First-principles data

Formula; Symmetry; Case; Theory; V/N [Å3/atom]; experiment
orthorhombic Ni2TaZr3; Fmm2, orthorhombic; -; r2SCAN+rVV10; 17; -
D022 Ni3V; I4/mmm, tetragonal; -; DFT-PBEsol; 11; volume 11.31 Å³/atom (diffraction)
tetragonal Al3NAs2; I-4m2, tetragonal; at 8 gigapascals; WC; 16; -
Cd2Be4S3Se3; P3m1; -; vdW-DF3-opt2; 19; -
cubic PtVNb6; Pm-3, cubic; -; DFT-r2SCAN; 17; -
rhombohedral ZnCs4P2; R-3m, rhombohedral; -; DFT-r2SCAN; 43; -
tetragonal Zn3AuBa; I4mm, tetragonal; -; r2SCAN+rVV10; 22; -
tetragonal Al4RhNiPt2Ir4; I4mm, tetragonal; -; vdW-DF3-opt1; 14; -
orthorhombic SnPb2SSe2; Imm2, orthorhombic; -; AM05; 27; -
orthorhombic TiGeSi2O8; Immm, orthorhombic; -1.6% isotropic strain within the (001) plane; r2SCAN+D3(BJ); 9; -
orthorhombic PdTiGe; Pnma, orthorhombic; -; SOGGA; 15; PdTiGe (P-62m): volume 15.52 Å³/atom (293 K, diffraction)
rhombohedral BAs; R-3m, rhombohedral; -; DFT-PBEsol; 14; BAs (F-43m): volume 13.63 Å³/atom (diffraction)
orthorhombic Mo3TaTi; Fmm2, orthorhombic; -; DFT-r2SCAN; 16; -
monoclinic GaHg2AgSe3S; Cm, monoclinic; -; DFT-HSE06; 26; -
tetragonal PdBa2; I4/mmm, tetragonal; -; DFT-HSE06; 41; -
monoclinic CSi3; P2/m, monoclinic; -; DFT (LDA); 13; -